Computed values

| Formula | Space group | Case | Theory | Cell volume per atom [A^3/atom] | measured |
|---|---|---|---|---|---|
| BCCuNi | Amm2 | - | PET-OMat-S (machine-learned potential) | 9 | - |
| MgO3Sn | P4mm | - | PBEsol+U | 14 | - |
| C6Mo3NbW2 | P3m1 | +1.5% strain applied along the [11-20] axis | r2SCAN | 11 | - |
| CuGaAl | Fmmm | - | PBE | 15 | - |
| ordered Cd0.5Zn0.5Te | P-4m2 | - | revPBE+D3(BJ) | 31 | - |
| HgPbSeTe | P3m1 | - | PET-MAD-S 1.6 (machine-learned potential) | 37 | - |
| Ba2S6TiV | P-3m1 | +1.5% strain applied along the [11-20] axis | PBEsol | 22 | - |
| L12 TiPd3 | Pm-3m | - | EAM (force field) | 16 | volume = 13.94 Å³/atom (diffraction) |
| HgBa2Ca2Cu3O8 | P4/mmm | - | MACE-MPA-0 (machine-learned potential) | 15 | - |
| AlCuRu | Fmmm | - | PBEsol | 13 | - |
| AsInO4 | P3121 | (0001) in-plane biaxial strain of +1.6% | PBEsol | 15 | - |
| ordered In0.5Ga0.25Al0.25Sb | Pmm2 | - | PBE | 33 | - |
| ordered Sn0.5Si0.5O2 | Cmmm | - | MACE-MPA-0 (machine-learned potential) | 10 | - |
| AlAsIn3N3 | P3m1 | - | PBEsol | 17 | - |
| As2Cr2I2V | C2/m | - | MACE-MPA-0 (machine-learned potential) | 24 | - |
| PbCdTe2 | P-6m2 | at 4.5 GPa | LDA | 31 | - |
| In | Im-3m | - | RPBE | 29 | In (I4/mmm): volume = 26.02 Å³/atom (diffraction) |
| K2NiF4-type Ca2GeO4 | - | under 10 GPa pressure | PET-MAD-S 1.6 (machine-learned potential) | 11 | Ca2GeO4 (Pnma) at ambient pressure: volume = 14.46 Å³/atom (295 K, diffraction) |
| GaKO4Si | P63 | - | SCAN | 15 | - |
| C2SiTa | P3m1 | ordered P3m1 structure with 25% unlike-atom pairs | PET-OMAD-S (machine-learned potential) | 12 | - |
| ordered Na0.5Li0.5C | C2/c | (001) in-plane biaxial strain of +1.5% | MACE-MPA-0 (machine-learned potential) | 15 | - |
| Ge2SiN4 | Imma | - | PET-OMat-S (machine-learned potential) | 10 | - |
| rutile O2Ti | - | -0.8% strain applied along the [001] axis | PET-OMat-S (machine-learned potential) | 11 | unstrained O2Ti (P42/mnm): volume = 10.39 Å³/atom (diffraction) |
| ordered PbZr0.5Ti0.5O3 | P4mm | (001) in-plane biaxial strain of -1.2% | PET-OMat-S (machine-learned potential) | 15 | - |